With WC, we obtain for In2Ga2AsP3 (space group R3m) (at 2 GPa) a volume of 23 Å³/atom. With HSE, we obtain for BaAu2InSn (space group I-4m2) a volume of 26 Å³/atom. With r²SCAN, we obtain for KLaTi2O6 (space group C2/m) a volume of 17 Å³/atom. With rSCAN, we obtain for CsCl-type FeV ((001) biaxial strain, ε = -2%) (remark: doubtful) a volume of 12 Å³/atom. Experiment gives unstrained FeV (Pm-3m) a volume of 12.32 Å³/atom (diffraction). Calculations on InB4NSb4 (space group R3m) with PBEsol+D3(BJ) yield a volume of 17 Å³/atom. With MACE-MPA-0 (machine-learned potential), we obtain for Ta2CB (space group P-6m2) a volume of 14 Å³/atom. Calculations on CrAg3S4 (space group P-43m) with r²SCAN yield a volume of 27 Å³/atom. With PET-OMat-S (machine-learned potential), we obtain for La3AuGa2 (space group P4/mmm) (-1.5% biaxial strain in the (001) plane) a volume of 27 Å³/atom. With HSE, we obtain for IrO2 (space group P42/mnm) a volume of 10 Å³/atom. In the lab, it shows a volume of 10.68 Å³/atom (diffraction). Calculations on half-Heusler LiZnN (uniaxial [111] strain of -1%) with PET-OMat-S+D3(BJ) (machine-learned potential) yield a volume of 9 Å³/atom. When unstrained LiZnN (F-43m) is measured, the volume is 9.67 Å³/atom (diffraction). With PET-OMat-S (machine-learned potential), we obtain for rock-salt ZnO (space group Fm-3m) a volume of 10 Å³/atom. In the lab, ZnO (P63mc) shows a volume of 11.90 Å³/atom (298 K, diffraction). With TM, we obtain for CuTiGe (space group I4/mmm) a volume of 14 Å³/atom.